Calculated properties

YSc2Al9 (space group P63/mmc) was studied in r2SCAN, where its net spin moment equals 0.0 μB/atom.
CsCr3S3 (space group Fmmm) was studied in r2SCAN, where its lowest Drude plasma frequency in any crystal direction equals 0.46 eV, its largest principal value of the plasma frequency tensor equals 2.43 eV, its square root of the Fermi-surface average of v_F² equals 2.48 10⁵ m/s, its ρλ figure of merit equals 33.0 10⁻¹⁶ Ω m², its (ρλ)_min (best transport axis) equals 21.5 10⁻¹⁶ Ω m² and its resistivity–mean free path product along the least favorable axis equals 456.4 10⁻¹⁶ Ω m².
Within r2SCAN+U, MgVSiO$_4$ (space group Imma, #74) (temperature: 300) (remark: without scattering by spins) is found to have a lattice thermal conductivity along the most conductive direction at 300 K (BTE, r2SCAN+U) of 28.49 W/mK, an orientation-averaged κ$_{ph}$ at 300 K with all elements monoisotopic (Boltzmann transport, r2SCAN with a Hubbard U correction) of 27.28 W/mK, an a-axis lattice thermal conductivity κ$_{lat}$ at 300 K (r2SCAN+U, phonon BTE) of 28.44 W/mK, a b-axis κ$_L$ at 300 K from the phonon BTE with r2SCAN+U of 28.49 W/mK and a r²SCAN+U Boltzmann transport lattice thermal conductivity κ$_{lat}$ along [001] at 300 K of 23.46 W/mK.
Within HSE06, Na2CaNb4O8 (space group P-62m) is found to have an average volume per atom of 12 Å³ per atom.
AgI-IV was studied in HSE06, where its calculated E$_g$ equals 2.3 eV. Measurements on AgI (P63mc) find a band gap of 2.8 eV.
Within r2SCAN+U, Cr$_2$TiV$_2$O$_{10}$ (space group P4$_2$nm, #102) is found to have an average volume per atom of 10 Å³ per atom.
Within r2SCAN, the Nb$_2$V$_2$C$_3$ (101) surface (space group C2/m, #12) is found to have an E$_{vac}$ − E$_F$ of 3.6 eV.
Within optB86b-vdW, Y3C2 (space group P-3m1) is found to have a net spin moment of 0.0 μB/atom.